First-principles data

HSE06 run on InN (indium nitride), Cr atom occupying an In lattice site, 1 out of 24 (remark: doubtful: the moment doesn't fit the electron count, so bands are partly filled on this k-mesh) finished: calculated max. energy gap near E_F = 0.876 eV, calculated HOMO-LUMO gap = 0.000 eV, M_tot per cell = 2 μ_B, max. atomic spin moment m_s = 1.879 μ_B [experiment: undoped InN (P63mc): band gap = 0.7 eV (photoluminescence)]
rVV10 run on GeS (germanium monosulfide) [P6_3mc] finished: volume = 23.3 Å³ per atom [experiment: GeS (Pnma): volume = 20.54 Å³/atom (diffraction)]
LDA (VWN) run on 1T-SiTe2 [P-3m1], Nb substituting for Si, 1 in 18 (remark: doubtful) finished: density of electronic states g(E) within roughly 0.4 eV on either side of the Fermi level = 0.455 states/eV per atom
r²SCAN+D3(BJ)-ATM run on In3Se2S2 [C2/m], (010) surface plane, 9.6 Å slab finished: work function Φ = 4.67 eV
PBEsol run on TiHfSe2Te2 [Cm] finished: density of electronic states g(E) within roughly 0.2 eV on either side of the Fermi level = 0.265 states/eV per atom
rev-vdW-DF2 run on Ge2O3 [R-3], sheet, 1L nanosheet finished: CBM effective mass = 0.65 m_e
WC run on NbO (niobium monoxide) [Pm-3m] finished: density of electronic states g(E) within roughly 0.4 eV on either side of the Fermi level = 0.397 states/eV per atom
PET-MAD-S 1.6 (machine-learned potential) run on Ga2Ti3N [P4_132] finished: ΔE_f = -0.99 eV/atom